Simulation summary

MoSeTe [#31] by rVV10 => atomic volume 25 A^3/atom
Bi3SbTe6 [#8], sheet, 2-layer by PBE+D3(BJ) (remark: doubtful) => E_vac − E_CBM 4.4 eV
NbTa5Sb2 [#115] by WC => near-Fermi-level density of states (DOS, window half-width ≈ 0.4 eV) 0.486 states/eV per atom
Cd3SeTe2 [#156], (11-20)-oriented surface, d_slab = 8.9 Å by HSE06 hybrid DFT => E_vac − E_CBM 3.6 eV
Sb2Se2Te [#166], sheet, 2-layer by HSE06 hybrid DFT => ionisation energy 5.5 eV
MgO, (0001) film, around 11 angstroms thick, outermost magnesium swapped out for nickel by MS2 => near-Fermi-level density of states (DOS, window half-width ≈ 0.2 eV) 0.295 states/eV per atom, spin polarization around the Fermi energy -99.99 %, maximum site-projected spin moment 1.633 μ_B
Pb4Te3Se [#221] by DFT (PBE) => theoretical energy gap 0.2 eV
Ge3Si [P3m1] by DFT (PBEsol) => lattice parameter a 3.958 angstrom, unit-cell parameter c 19.58 angstrom
tetragonal CsHF2 by DFT (PBEsol) => lattice parameter a 6.107 angstrom, unit-cell parameter c 7.705 angstrom, ρ_calc 3.974 g/cc, mean nearest-neighbour distance 1.627 angstrom, separation of the closest pair of atoms 1.148 angstrom; vs measured: a = 6.14, c = 7.84 Å (α, 313 K), density 3.86 g/cm³ (tetragonal, 298 K)
rock-salt NaCl [Fm-3m], (001) surface, 5.6 Å film by r2SCAN meta-GGA => slab thickness d between the centres of the outermost atoms 2.914 angstrom
Mo2S2SeTe [#156], aluminum incorporated on the molybdenum sublattice (AlMo) (site 4 of 4), 1-in-12 replacement by r2SCAN meta-GGA (remark: doubtful: it includes the strain energy of another functional's geometry) => ΔE_sub 2.3 eV
bcc Na by DFT (PBE) => near-Fermi-level density of states (DOS, window half-width ≈ 0.4 eV) 0.438 states/eV per atom, G_H 4.40 GPa, E_VRH 11.44 GPa, stiffness matrix element C11 12.52 GPa, stiffness matrix element C12 8.15 GPa, stiffness matrix element C44 7.00 GPa; vs measured: shear modulus 2.53 GPa, Young's modulus 6.8 GPa (bcc), C11 7.39 GPa (single crystal, 299 K, low reliability), C12 6.3 GPa (cubic, single crystal, 298 K, adiabatic), C44 4.31 GPa (single crystal, 300 K)
cubic SrF2 [Fm-3m], (111) surface, 16.6 Å film by PW91 => ionisation energy 7.3 eV; vs measured: SrF2 (Fm-3m): ionisation energy 10.96 eV (printed as work function, counted from valence band top)
SnGa [#119] by r2SCAN meta-GGA => near-Fermi-level density of states (DOS, window half-width ≈ 0.4 eV) 0.488 states/eV per atom
VS2 [#164], sheet, 1L by PBE+D3(BJ) => mean nearest-neighbour distance 2.338 angstrom, height difference Δz between the highest and lowest atoms 2.955 angstrom, lattice parameter a 3.137 angstrom
GaAgAuCo [#99] by DFT (PBEsol) => lowest q = 0 optical phonon frequency ν_opt (minus sign if imaginary) 88.94 cm⁻¹
C54 TiSi2 [#70], neutral silicon vacancy defect (VSi), Si-rich chemical potentials, 36 atoms per supercell, biaxial ε_∥ = -3% in (010) by r2SCAN meta-GGA (remark: doubtful: it includes the strain energy of another functional's geometry) => formation enthalpy 2.3 eV
Zr2N [#136], (100)-oriented surface, d_slab = 13.4 Å by SevenNet-0 (machine-learned potential) => E_surf 1.7 J m⁻²
RbGeCl3 [#11] by MS2 (remark: doubtful: it includes the strain energy of another functional's geometry) => formation energy per atom -1.4 eV per atom
TiMg2GeO6 [#146], neutral germanium antisite on the magnesium site (GeMg) (site 1 of 2), vs. pure elements, 40 atoms/cell by optB86b-vdW (remark: doubtful: it includes the strain energy of another functional's geometry) => formation enthalpy 4.8 eV
CdO [#225] by DFT (PBEsol) => atomic volume 13 A^3/atom; vs measured: volume 12.94 Å³/atom (diffraction)
Co5Fe2, (100) film, parent-cubic {310} orientation, thickness of about 8 Å, with replacement of the outermost iron by ruthenium by PW91 => work function φ 4.6 eV
zinc-blende ZnO, (110)-oriented surface, d_slab = 9.7 Å by HSE06@PBE => theoretical minimum direct band gap 2.785 eV; vs measured: bulk ZnO (zinc blende, F-43m): band gap 3.27 eV
GeSc2SeTe3 [#44], neutral selenium vacancy defect (VSe), 35 atoms per supercell by DFT (PBEsol) (remark: doubtful: the moment doesn't fit the electron count, so bands are partly filled on this k-mesh) => net μ_spin per cell 0.586 μ_B, maximum site-projected spin moment 0.130 μ_B